Calculated properties

When SrZnO2 (Pnma) is measured, the volume is 13.90 Å³/atom (diffraction).
Q: What does DFT (PBEsol) give for SrZnO₂ (P3₁21)?
A: The average volume per atom is 15 Å^3/atom.

Task: estimate the DFT (PBEsol) result for Hg2SiGeP4 (I-4) (remark: doubtful).
Answer: static dielectric constant 19

Q: What does DFT (PBEsol) give for ordered Y₂Se₀.₅S₁.₅Te (C2)?
A: The direction-averaged optical dielectric constant is 7.462 and the n∞ (orientational average) is 2.732.

Q: What does Tersoff (force field) give for ordered Si₀.₄₃₇₅Ge₀.₅₆₂₅ (P3m1) (under uniaxial strain of +1.6% in the [0001] direction) (remark: without LO-TO splitting)?
A: The maximum zone-center phonon frequency (no LO-TO splitting) is 498 cm^-1.

Q: What does LDA+U give for Cu2TiF6 (P-31m)?
A: The average volume per atom is 11 Å^3/atom.

Task: estimate the DFT (PBEsol) result for CsMgBeBr₅ (P1).
Answer: static dielectric constant 7

Task: estimate the BEEF-vdW result for ScCo₂BSi (Fmm2).
Answer: average volume per atom 12 Å^3/atom

Q: What does GFN1-xTB (tight binding) give for InGaAl2P4 (Amm2)?
A: The average volume per atom is 23 Å^3/atom.